Computed values

DFT (PBEsol) gives Ba₂LuPO₆ in Fm3̄m (-0.8% (001) biaxial strain) a volume of 12 Å³ per atom.
SG4 gives Zn₂MgO₃ in P3̄m1 a volume of 10 Å³ per atom.
DFT (PBEsol) predicts that chalcopyrite ZnGeAs₂ in I4̄2d (under uniaxial strain of -3% in the [100] direction) has a lowest optical phonon at the zone centre (negative if imaginary) of 64.86 cm⁻¹.
r2SCAN+rVV10 gives Ge₂Bi₂Te₅ in R3m a lattice constant a of 4.262 Å, a lattice constant c of 54.34 Å, a density of 6.999 g/cm³ and a mean distance to the nearest neighbour of 2.965 Å. When Ge2Bi2Te5 (trigonal, P-3m1) is measured, the density is 7.17 g/cm³ (293 K, from X-ray cell).
HISS gives LiAgGa2S4 in I-42m (+2.4% biaxial strain in the (001) plane, other dimensions held) (remark: without LO-TO splitting) a top optical phonon of 353 cm⁻¹.
r2SCAN meta-GGA gives SrMg₂SnSi in I4mm a lowest optical phonon at the zone centre (negative if imaginary) of 79.94 cm⁻¹.
DFT (PBEsol) gives LiLuNiSn in F4̄3m (+2% biaxial (001) strain at constant perpendicular cell length) (remark: without LO-TO splitting) a top optical phonon of 370 cm⁻¹.
HSE06+D3 predicts that 2H-WSe₂ in P6₃/mmc ([112̄0], [0001] shear strain component = +4.5%) has a mean distance to the nearest neighbour of 2.512 Å, a shortest distance from W to its first shell of neighbours of 2.512 Å and a longest distance from W to its first shell of neighbours of 2.516 Å.
r2SCAN meta-GGA predicts that MnIn in Pm3̄m (remark: not the ground state) has a volume of 18 Å³ per atom.
r2SCAN+rVV10 predicts that NaScGeO₄ in I4̄ has an energy of formation of -2.5 eV per atom.
r2SCAN meta-GGA gives AgCuAlGaTe4 in I-4 a volume of 29 Å³ per atom.
r2SCAN+D3(BJ) gives GeO2 in I-42d a volume of 16 Å³ per atom. Measurements on GeO2 (P42/mnm) find a volume of 9.22 Å³/atom (diffraction).
r2SCAN meta-GGA gives orthorhombic KNbO₃ ([001], [100] shear strain component = +1.12%) a calculated band gap of 2.6 eV.
r2SCAN meta-GGA gives Rb₂LiIrI₆ in P3̄m1 (pressure: 4 GPa) a volume of 32 Å³ per atom.
MACE-MPA-0+D3(BJ) (machine-learned potential) gives ordered Sr₃Sn₀.₅Ge₀.₅O in Fm3̄m an elastic Debye temperature of 322.3 K.
r2SCAN meta-GGA predicts that Zr2AgAl3 in R-3m (remark: doubtful: two programs disagree under PBEsol) has an electron-phonon coupling constant λ of 0.261.
DFT (PBEsol) predicts that CaZnSn in P4/nmm has a lowest optical phonon at the zone centre (negative if imaginary) of 56.66 cm⁻¹, a resistivity from phonons at 300 K (in the basal plane) of 34.53 μΩ cm, a resistivity from phonons at 300 K (along c) of 105.7 μΩ cm, an electron-phonon coupling constant λ of 0.320 and an electrons' mean free path at 300 K of 8.437 nm.
r2SCAN meta-GGA gives B₃AlAsSb₃ in P3m1 an energy of formation of 0.3 eV per atom.
revTPSS gives TlCu₃S₂ in P3̄m1 (remark: doubtful: it includes the strain energy of another functional's geometry) an energy of formation of -0.1 eV per atom. As measured, TlCu3S2 (C2/m) has a formation enthalpy of -145.8 kJ/mol (298 K, EMF).
HSE06 hybrid DFT predicts that ordered Mg₀.₅Hg₀.₅Se in P4̄m2 (+3.6% biaxial (001) strain at constant perpendicular cell length) has a calculated smallest direct gap of 1.314 eV, an energy relative to the unstrained cell of 22.92 meV/atom and a mean in-plane stress, positive in tension of 3.370 GPa.
DFT (PBEsol) gives KAg₃ZrSe₄ in P4̄3m (remark: without LO-TO splitting) a top optical phonon of 289 cm⁻¹.
DFT (PBEsol) gives YAu₂Al₃ in P6/mmm a volume of 18 Å³ per atom.
r2SCAN meta-GGA gives La₂Pd₂GeAs in P6̄m2 a resistivity from phonons at 300 K (in the basal plane) of 45.29 μΩ cm, a resistivity from phonons at 300 K (along c) of 540.1 μΩ cm, an electron-phonon coupling constant λ of 0.842 and an electrons' mean free path at 300 K of 4.764 nm.
HSE06+D3(BJ) gives As₂SSe₂ in R3̄m (-3% (0001) biaxial strain) a volume of 20 Å³ per atom.